With r²SCAN, we obtain for tetragonal ordered Zr₀.₅Ti₀.₅Se₂ [P4̄m2] a mean atomic volume of 22.8 Å^3/atom. Measurements on Zr0.5Ti0.5Se2 (P2/m) find a volume of 23.13 Å³/atom (diffraction).
With PET-OMat-S (machine-learned potential), we obtain for trigonal Ge₃N₄ [P31c] (-1% biaxial strain in the (0001) plane) a mean atomic volume of 12.6 Å^3/atom.